Task: estimate the DFT (r2SCAN) result for C49 TiSi₂ (ε_biax = -1% in the (100) plane).
Answer: near-Fermi-level density of states (DOS, window half-width ≈ 0.2 eV) 0.248 states/eV per atom, total energy per atom referenced to zero strain 2.364 meV atom⁻¹ and average of the two in-plane principal stresses (tension taken as positive) -2.761 GPa

Q: What does DFT (r2SCAN) give for tetragonal LiLa₂AuO₂Te₂ [#115] (ε_biax = +0.75% in the (001) plane)?
A: The static dielectric constant ε0 is 21.4.

Q: What does DFT-PBEsol give for rhombohedral InGaPSb [#160] (+3.6% axial strain in the [0001] direction)?
A: The min. optical phonon freq. at Γ (imag. as negative) is 33.21 1/cm.

Q: What does PET-OMat-S+D3(BJ) (machine-learned potential) give for HfTiO4 [I41md] (remark: without LO-TO splitting)?
A: The ω_max(Γ) is 800 1/cm.

Task: estimate the r2SCAN+SOC result for monoclinic TaGaSeCl₄ [#5].
Answer: heat of formation -1.18 eV atom⁻¹

Q: What does PBEsol+D3 give for delafossite AgAlO₂ [#166] (sheared by +3% between the [0001] and [11-20] axes)?
A: The calculated band gap is 1.48 eV.
In experiments on unstrained AgAlO2 (3-layer polytype, R-3m), the band gap is 3.2 eV (powder, diffuse reflectance).

Task: estimate the PET-OMat-S (machine-learned potential) result for hexagonal Zr₃Pt₂NiGa₃ [#189].
Answer: min. optical phonon freq. at Γ (imag. as negative) 102.6 1/cm

Q: What does PBEsol+U give for tetragonal BeAg₂TiS₄ [#121]?
A: The mean atomic volume is 19.7 Å^3/atom.

Q: What does HISS give for Ca2Zn3Al [Cm]?
A: The near-Fermi-level density of states (DOS, window half-width ≈ 0.2 eV) is 0.356 states/eV per atom.

Q: What does DFT (r2SCAN) give for HfZr2SiO8 [I-42m] (at 20 GPa)?
A: The static dielectric constant ε0 is 18.5.

Task: estimate the BEEF-vdW result for trigonal Co₄S₃OCl₄ [#156] (keeping the Ir₄S₃OCl₄ lattice) (remark: doubtful: it relaxed to a cell whose proportions differ from the given one's by over 8%).
Answer: net magnetic moment μ 0.00 μB/atom

Task: estimate the DD-RSH-CAM+SOC result for monoclinic Tl₄AgBr₃I₂ [#12].
Answer: calculated band gap 3.17 eV